Calculated properties

Formula & Space group & System & Functional & Remark & Total magnetic moment per atom [μ_B/atom] & measured \\
\hline
CsFeZrO4 & No. 44 & - & r2SCAN & - & 0.00 & - \\
trimanganese tetraoxide (Mn3O4) & No. 141 & - & HSE06 & not the ground state & 1.86 & net moment 0.264 μB/atom (the net moment of a spiral magnetic structure, on a single crystal) \\
CoRh & No. 12 & - & PBE & - & 1.06 & - \\
Ru6GaSn & No. 187 & - & r2SCAN & - & 0.52 & - \\
ErS & Fm-3m & +2.4% uniaxial strain along [001] & WC & not the ground state & 1.10 & - \\
FeRu & No. 221 & - & r2SCAN & not the ground state & 1.98 & - \\
Ba2MnHgS4 & P4/mmm & spins alternating (001) planes & PBE & - & 0.00 & - \\
Pd3Fe & Pm-3m & on the lattice of Ni3Fe & SCAN & - & 1.07 & unstrained Pd3Fe (Cu3Au type, Pm-3m): saturation moment per atom 1.1 μB (atomically ordered, low temperature) \\